r2SCAN+rVV10 predicts that OsMo₂Te₄ in P-1 (temperature: 300, grain: 20) has a lattice thermal conductivity in its best direction at 300 K by the Boltzmann equation in r2SCAN of 7.90 W/(m K), a mean lattice thermal conductivity with one isotope of each element at 300 K by the Boltzmann equation in r2SCAN of 7.58 W/(m K), a share of the heat-carrying phonons' scattering that is by four-phonon collisions at 300 K by the Boltzmann equation in r2SCAN of 1.8 %, a free path beyond which half of the heat is carried at 300 K by the Boltzmann equation in r2SCAN of 161.3 nm, a lattice thermal conductivity along a at 300 K by the Boltzmann equation in r2SCAN of 7.40 W/(m K) and a lattice thermal conductivity along b at 300 K by the Boltzmann equation in r2SCAN of 7.46 W/(m K).

r2SCAN+U predicts that Sr₃Fe₃NbSi₂O₁₄ in P321 (remark: the magnetic order is undecided) has a largest atomic moment of 3.82 μB, a magnetisation of 0.19 T and a lead of parallel spins over the best other order of -24 meV per magnetic atom. Measurements on it find an ordered moment of 3.87 μB (for Fe, 1.8 K, neutron powder diffraction).

r2SCAN+U gives BaCr₂VO₆ in Cmc2₁ a shear modulus of 48 GPa and a Young's modulus of 125 GPa.

r2SCANh predicts that ZnI₃ in C2 has a volume of 42.7 Å³/atom.

HSE06+D3 gives chalcopyrite ZnGeSb₂ in I-42d a calculated band gap of 0.75 eV.

DFT (r2SCAN) predicts that TiVO4 in Aem2 has a lowest optical vibration at Γ of -64 cm⁻¹.

DFT (r2SCAN) predicts that ZrI₂ in P6₃/mmc has a net moment of 0.00 μB/atom.

DFT (r2SCAN) predicts that Si₃C₄ in Pna2₁ has an energy of formation of 0.85 eV/atom.

DFT (r2SCAN) gives the (101) surface of TlCuHfS3 in Pnma a surface energy of 0.33 J/m2.

DFT (r2SCAN) gives Sc₁₃Ni₄Ga₃ in P4₂/nmc a density of 4.37 g/cm³, an energy above competing phases of 69 meV/atom, a cohesive energy of 4.37 eV/atom and a states at Fermi level of 0.56 per eV per atom.

hybrid DFT (HSE06) predicts that HfB2O5 in P31 has a calculated least direct gap of 6.21 eV.

DD-RSH-CAM with spin-orbit coupling gives Zn₂AsN₃ in Cmc2₁ a calculated band gap of 3.53 eV.

DFT (r2SCAN) gives zinc blende MgSe in F-43m a volume of 26.3 Å³/atom.

DFT-PBEsol gives BaAg₈ in Cmcm a bulk modulus of 69 GPa.

derived from AMSET without the carriers' screening of phonons (r2SCAN's bands fitted to HSE06's, with spin-orbit coupling), and from the phonons' Boltzmann equation (r2SCAN+rVV10) predicts that AgMg2InSe4 in Cm has a peak figure of merit with electrons at 900 K for the lattice scaled from 300 K of 0.7.

DFT (r2SCAN) predicts that Y₃ZrO₆ in R-3 has a net moment of 0.00 μB/atom.

r2SCAN+rVV10 gives AlSeBr in P3m1 a bulk modulus of 26 GPa.

DFT (r2SCAN) gives Cs4K3GaAs2 in C2/m a density of 2.32 g/cm³, an energy above competing phases of 54 meV/atom, a cohesive energy of 1.75 eV/atom and a states at Fermi level of 0.36 per eV per atom.

DFT (r2SCAN) gives Li₃CuS₈ in Pc a volume of 17.6 Å³/atom.

DFT (r2SCAN) predicts that Ba₂LaAuO₆ in C2/m has an energy of formation of -2.26 eV/atom.

r2SCAN+rVV10 gives InBi in P4/nmm a shear modulus of 17 GPa and a Young's modulus of 45 GPa.

r2SCAN, from the optical spectrum predicts that CuAlOSe in P4/nmm has a plasma energy of the free electrons of 1.97 eV.

DFT (r2SCAN) gives Rb2GeH2 in P-1 (remark: the magnetic order is undecided) a net moment of 0.04 μB/atom.

r2SCAN+rVV10 predicts that zinc blende BeS (110) in F-43m has an ionization energy of 6.74 eV.